Calculated properties

tetragonal niobium monoarsenide (I4₁md, tetragonal)
functional: PET-OMat-S (machine-learned potential)
mean atomic volume: 18 Å3/atom
measured: volume 17.39 Å³/atom (diffraction)

rhombohedral gallium aluminum oxide (Ga₃AlO₆) (R3, rhombohedral), +3% (0001) biaxial strain
functional: GFN1-xTB (tight binding)
mean atomic volume: 11 Å3/atom

monoclinic Nb₄TaVC₂N₄ (Cm, monoclinic), +1% [100] uniaxial strain
functional: DFT-PBEsol
mean atomic volume: 11 Å3/atom

hexagonal titanium tantalum silicide (TiTaSi₂) (P-6m2, hexagonal), -3.6% (010) biaxial strain
functional: DFT (LDA)
mean atomic volume: 15 Å3/atom

cubic intermetallic LiPtAgGa (F-43m, cubic)
functional: TPSS
mean atomic volume: 15 Å3/atom

monoclinic indium gallium nitride (InGa₅N₆) (Cm, monoclinic), +3% (001) biaxial strain
functional: PET-OMAD-S (machine-learned potential)
mean atomic volume: 12 Å3/atom

monoclinic intermetallic FeCo₂ (C2/m, monoclinic)
functional: MEAM (force field)
mean atomic volume: 11 Å3/atom

tetragonal Al₄Sb₂AsP (P-42m, tetragonal)
functional: DFT-PBE
mean atomic volume: 26 Å3/atom

orthorhombic intermetallic Ni₃Ag₃Sn₂ (Pmm2, orthorhombic), +0.5% (010) biaxial strain
functional: SevenNet-0 (machine-learned potential)
mean atomic volume: 16 Å3/atom

monoclinic IrNi₃Ge₂Si₂ (Pm, monoclinic)
functional: DFT-r2SCAN
mean atomic volume: 13 Å3/atom

orthorhombic Cr₂PI (Pmn2₁, orthorhombic)
functional: DFT-PBE
mean atomic volume: 20 Å3/atom

trigonal intermetallic NiPt (P3m1, trigonal), non-spin-polarized
functional: DFT-PBE
mean atomic volume: 13 Å3/atom

tetragonal indium bismuth fluoride (In₂BiF) (P4/nmm, tetragonal), -2.4% (001) biaxial strain
functional: DFT (LDA)
mean atomic volume: 24 Å3/atom

monoclinic BST 50/50 (Pm, monoclinic)
functional: vdW-DF-cx
mean atomic volume: 12 Å3/atom

ScBiMn2O6 (R3), +3.6% uniaxial strain along [0001]
functional: DFT-PBEsol
mean atomic volume: 12 Å3/atom

trigonal indium gallium phosphide (InGaP₂) (P3m1, trigonal), -3% [1-100] uniaxial strain
functional: DFT-PBE
mean atomic volume: 23 Å3/atom